First-principles data

| Compound | Space group | Case | experimental value | Method | Remark | Result |
|---|---|---|---|---|---|---|
| orthorhombic AlLaCaO4 | Cmcm | - | - | r2SCAN | - | G 97 GPa; Young modulus 244 GPa |
| tetragonal VHfGe | P4/nmm | - | - | r2SCAN+rVV10 | - | average volume per atom 16.3 Å³/atom |
| orthorhombic VKN2 | Pbca | - | - | r2SCAN | - | bulk elastic modulus 59 GPa |
| ZnO (zinc oxide) | - | (11-20) face, slab: large | - | the study of adsorption in HSE06+D4 (starting from r2SCAN's structures) | at this coverage | adsorption energy of hydrogen from HSE06 with the D4 dispersion correction 0.545 eV |
| orthorhombic Ni2LiO4 | Imma | - | - | r2SCAN+U+rVV10 | - | average volume per atom 9.1 Å³/atom |
| orthorhombic AlErGeO5 | Pbam | - | - | r2SCAN | - | G 111 GPa; Young modulus 282 GPa |
| TiN (titanium nitride) | - | - | formation enthalpy = -338.1 kJ/mol, or -1.752 eV/atom (298 K) | r2SCAN | - | formation enthalpy -1.94 eV/atom |
| Cd7Si8As5P12 | P1 | no spin | - | r2SCANh | - | formation enthalpy -0.20 eV/atom |